When trigonal MgZnO2 (P3m1) ((11-20) plane strained biaxially by +0.75%) is calculated with PBE, the cell volume per atom is 12.4 Å³ per atom. When ZnGaPS (R3m) (-1.5% biaxial strain in the (0001) plane) is calculated with PBEsol, the cell volume per atom is 19.3 Å³ per atom. When tetragonal La3Ta2N3O4 (I-4m2) (uniaxially strained by -0.75% along [110]) is calculated with r2SCAN, the unit-cell edge length a is 4.035 Å, the c is 20.78 Å, the density ρ is 8.682 g/cm3, the mean NN distance is 2.172 Å, the shortest O nearest-neighbour distance is 2.024 Å and the first-shell O bond distance (max.) is 2.327 Å. When trigonal Cd2ZnS3 (P3m1) (constrained to the Cd2ZnSe3 lattice) is calculated with Stillinger-Weber (force field), the arithmetic mean of the Voigt and Reuss shear moduli is 35.77 GPa, the polycrystalline Young's modulus (Hill) is 86.24 GPa, the elastic stiffness coefficient c11 is 103.1 GPa, the elastic stiffness coefficient c12 is 26.22 GPa, the elastic stiffness coefficient c13 is 20.36 GPa and the elastic stiffness coefficient c33 is 99.63 GPa. When trigonal K2Sn2AsSb (P3m1) (uniaxially strained by +2% along [1-100]) is calculated with PBE, the cell volume per atom is 35.6 Å³ per atom. As measured, unstrained SiO2 (P212121) has a volume of 15.57 Å³/atom (diffraction). When SiO2 (P212121) (-1.5% biaxial strain in the (100) plane) is calculated with PBE, the cell volume per atom is 14.8 Å³ per atom. When tetragonal YBa2NbO6 (P4/mmm) is calculated with SevenNet-l3i5 (machine-learned potential), the min. optical phonon freq. at Γ (imag. as negative) is -303.8 cm-1. When rhombohedral SiC3 (R3m) ((0001) plane strained biaxially by +0.75%) is calculated with PBEsol, the out-of-plane strain normal to (0001) is -0.155 %.